Computed values

Formula; Space group; Case; Functional; Remark; Result; experiment
NdPt2Zn9 intermetallic; I4_1/amd, No. 141; (110) facet, slab: large; BEEF-vdW, on RPBE's structures; -; "energy of adsorption E_ad of chlorine at the BEEF-vdW level -1.98 eV; BEEF-vdW adsorption energy of OH -1.21 eV; BEEF-vdW adsorption energy of Cl relative to that of OH -0.768 eV"; -
sodium silver aluminum phosphide (Na2AgAlP2); Ibam, No. 72; -; r²SCAN+rVV10; -; incompressibility 51 GPa; -
sodium nickel arsenide (NaNi4As3); P4/mmm, No. 123; (102) facet, spin-unpolarized; r2SCAN meta-GGA; -; surface energy 0.51 J/m^2; -
kesterite copper zinc tin sulphide; -; -; r²SCAN+rVV10; -; calculated band-gap energy 0.48 eV; -
Au2CdSn intermetallic; Pm, No. 6; (001) facet; r2SCAN meta-GGA; -; surface energy 0.61 J/m^2; -
barium strontium titanium oxide (Ba2SrTi2O7); I4/mmm, No. 139; -; DD-RSH-CAM with spin-orbit coupling; -; calculated E_g^dir − E_g (DD-RSH-CAM) 0.12 eV; -
nickel chromium selenide (Ni2CrSe4); Imma, No. 74; element: Ni; r²SCAN, initial state alone; -; "mean initial-state E_B(Ni 2p3/2) 852.94 eV; site-to-site spread (max − min) of Ni 2p3/2 binding energies in the initial-state approximation 0.63 eV"; -
CaY3; P-6m2; -; r2SCAN meta-GGA; -; "modulus of elasticity in shear 21 GPa; modulus of elasticity 51 GPa"; -
magnesium cadmium selenide (Mg2CdSe3); Cc, No. 9; Al interstitial defect; the study of a defect (r²SCAN+rVV10, against HSE06's band edges, with one trapped carrier's self-interaction removed); -; "defect formation energy at mid-gap under the most favorable growth conditions 1.97 eV; interstitial formation energy at mid-gap (elemental reference) 1.54 eV"; -
ordered Ba0.875Sr0.125TiO3; I4mm, No. 107; Cl interstitial defect; r²SCAN, against HSE06's band edges; -; "donor ionisation energy (E_C − E_D) 1.69 eV; acceptor ionisation energy (E_A − E_V) 1.62 eV; distance of the deepest charge transition level from the closer band edge 1.62 eV"; -
thallium copper tin telluride (Tl2Cu2SnTe4); Ibam, No. 72; (123) facet; r²SCAN+rVV10; -; E_vac − E_F 4.56 eV; -
Bi2Mo3O12; P21/c; interstitial Cu; the study of a defect (r²SCAN, against HSE06's band edges); -; "defect formation energy at mid-gap under the most favorable growth conditions -0.33 eV; interstitial incorporation energy of copper from its elemental phase, with the Fermi level at the centre of the band gap -0.33 eV"; -
iron gallium silicide (Fe5Ga2Si); I4/mmm, No. 139; -; r2SCAN meta-GGA; -; "ρ 7.58 g/cm^3; formation energy with respect to competing phases 46 meV/atom; cohesion energy 4.33 eV/atom; Fermi-level density of states 0.54 per eV per atom"; -
YCr(BO3)2; R-3; -; r²SCAN+rVV10; -; enthalpy of formation -2.98 eV/atom; -
magnesium manganese zirconium oxide (MgMnZr2O6); R3, No. 146; (10-11) facet; r²SCAN+U; with the H2O and NH3 split; E_ads(H2O) − E_ads(NH3) on a metal or metalloid ion -0.71 eV; -
cerium osmium germanide (Ce3Os2Ge7); Cmmm, No. 65; -; r2SCAN meta-GGA; -; "ρ 8.87 g/cm^3; formation energy with respect to competing phases 13 meV/atom; cohesion energy 5.19 eV/atom; Fermi-level density of states 0.50 per eV per atom"; -
ordered Ba0.2Sr0.8O; R-3m, No. 166; -; DD-r²SCANH with spin-orbit coupling; -; calculated band-gap energy 5.42 eV; -
silver bismuth sulfide (AgBi3S5); C2/m, No. 12; -; r²SCAN+rVV10; -; "modulus of elasticity in shear 20 GPa; modulus of elasticity 53 GPa"; -
B2Ir5Sc2Si; P4/mbm, No. 127; -; r2SCAN meta-GGA; -; V/N 13.1 Å^3/atom; volume 13.06 Å³/atom (diffraction)
Ge3N2Th4; C2/m, No. 12; -; r2SCAN meta-GGA; -; "modulus of elasticity in shear 44 GPa; modulus of elasticity 109 GPa"; -
Al2Mg2Se3Te2; P-3m1, No. 164; -; r²SCAN+rVV10; -; "ρ 4.22 g/cm^3; formation energy with respect to competing phases 3 meV/atom; cohesion energy 3.73 eV/atom"; -
sodium indium chloride (Na3InCl6); P-31c, No. 163; -; derived from HSE06, and from the study of self-trapping (r²SCAN+rVV10, with the carrier's self-interaction removed); -; calculated band gap E_g less the depth of the STH state 2.28 eV; -
lanthanum copper silicide (La3Cu4Si4); Immm, No. 71; (017) facet; r2SCAN meta-GGA; -; E_vac − E_F 3.54 eV; -
BaAl5 intermetallic; P6/mmm, No. 191; -; r2SCAN meta-GGA; -; total magnetic moment per atom 0.00 μB per atom; -